Computed values

Calculations on Sr3CdO4 in Pm-3m with MACE-MPA-0 (machine-learned potential) yield a shear modulus (Hill average) of 61.25 GPa, a Young's modulus (Hill average) of 149.7 GPa, an elastic constant C11 of 184.0 GPa, an elastic constant C12 of 42.86 GPa, an elastic constant C44 of 55.72 GPa and a Poisson's ratio (Hill average) of 0.222.

Calculations on TaIr3 in I4/mmm with MACE-MPA-0 (machine-learned potential) yield a shear modulus (Hill average) of 199.2 GPa, a Young's modulus (Hill average) of 507.3 GPa, an energy relative to the Pm-3m structure of 66.23 meV/atom, a Poisson's ratio (Hill average) of 0.274, a longitudinal speed of sound in a polycrystal of 5.545 km/s and a transverse speed of sound in a polycrystal of 3.096 km/s.

Calculations on Ir4CuZnGa2 in P4/mmm with PET-MAD-S 1.6 (machine-learned potential) yield a shear modulus (Hill average) of 95.06 GPa, a Young's modulus (Hill average) of 250.7 GPa, an elastic constant C11 of 362.8 GPa, an elastic constant C12 of 151.6 GPa, an elastic constant C13 of 176.0 GPa and an elastic constant C33 of 342.0 GPa.

With PET-MAD-S 1.6 (machine-learned potential), we obtain for LiAgB2S4 in I-4 a shear modulus (Hill average) of 35.68 GPa, a Young's modulus (Hill average) of 93.04 GPa, an elastic constant C11 of 130.1 GPa, an elastic constant C12 of 49.06 GPa, an elastic constant C13 of 65.15 GPa and an elastic constant C33 of 95.54 GPa.

With PET-OMat-S (machine-learned potential), we obtain for CsNa2P in Pmmn a shear modulus (Hill average) of 7.88 GPa, a Young's modulus (Hill average) of 19.90 GPa, a Poisson's ratio (Hill average) of 0.262, a longitudinal speed of sound in a polycrystal of 3.034 km/s, a transverse speed of sound in a polycrystal of 1.722 km/s and an elastic Debye temperature of 178.1 K.

With PET-MAD-S 1.6 (machine-learned potential), we obtain for CdGa4P4Se in R3m a shear modulus (Hill average) of 40.51 GPa, a Young's modulus (Hill average) of 102.2 GPa, an elastic constant C11 of 131.3 GPa, an elastic constant C12 of 41.55 GPa, an elastic constant C13 of 35.06 GPa and an elastic constant C33 of 155.9 GPa.

With PET-OMat-S (machine-learned potential), we obtain for Eu2InBi5 in I4/mmm (remark: not the ground state) a shear modulus (Hill average) of 13.40 GPa, a Young's modulus (Hill average) of 36.47 GPa, an elastic constant C11 of 65.00 GPa, an elastic constant C12 of 41.24 GPa, an elastic constant C13 of 30.88 GPa and an elastic constant C33 of 60.10 GPa.

With r2SCAN+rVV10, we obtain for SnS in P21/m a shear modulus (Hill average) of 20.58 GPa, a Young's modulus (Hill average) of 51.14 GPa and a Poisson's ratio (Hill average) of 0.242. Measurements on SnS (Pnma) find a shear modulus of 23.11 GPa (polycrystal, 97% dense, ultrasonic speeds), a Young's modulus of 39.6 GPa (ultrasonic pulse echo) and a Poisson's ratio of 0.251 (polycrystal, 97% dense, ultrasonic longitudinal and transverse speeds).